{"formula": "tetragonal CN3Ti3V", "sg": "P4mm", "xc": "optB88-vdW", "atomic volume [Å^3/atom]": 9.5}
{"formula": "AuIn2", "sg": "Fm-3m", "case": "+1.6% uniaxial strain along [111]", "xc": "PBEsol+SOC", "atomic volume [Å^3/atom]": 23.2, "experimental value": "unstrained AuIn2 (Fm-3m): volume = 22.91 Å³/atom (diffraction)"}